{"compound": "AlPO4", "space_group": "#148", "method": "r2SCAN+rVV10", "average volume per atom [A^3/atom]": 14.6, "observed": "AlPO4 (P3121): volume = 12.86 Å³/atom (diffraction)"}